Simulation summary

According to PBE, AgPd₂AuIn₂ (P3m1) (+1.6% biaxial strain in the (11-20) plane, other dimensions held) has a computed band gap of 0.0 eV. At the MACE-MPA-0 (machine-learned potential) level, NbZrSi₂O₈ (I-4) shows a formation enthalpy of -2.9 eV atom⁻¹. At the PET-MAD-S 1.6 (machine-learned potential) level, TiNb (Cmmm) (+1% biaxial strain in the (010) plane) (remark: doubtful: it relaxed to a cell whose proportions differ from the given one's by over 8%) shows a cell volume per atom of 18 Å³/atom. At the HSE06@PBE level, Ge₃Sn₂SiN₈ (Pm) (+3% uniaxial strain along [100], other dimensions held) shows a computed band gap of 2.5 eV. According to r²SCAN, a sheet of CdBrI (-0.8% biaxial strain in its plane) (remark: doubtful) has an ionization potential (IP) of 6.8 eV. At the r²SCAN level, AgCu₂Sn (R-3m) shows a density of electronic states g(E) within roughly 0.2 eV on either side of the Fermi level of 0.218 states/eV per atom. At the PBEsol level, NiSn3P4 (I-42m) (remark: doubtful) shows a density of electronic states g(E) within roughly 0.2 eV on either side of the Fermi level of 0.087 states/eV per atom. According to AM05, H4MgO2Cl2 (C2/m) has a cell volume per atom of 13 Å³/atom. When it is measured, the volume is 12.65 Å³/atom (298 K, diffraction).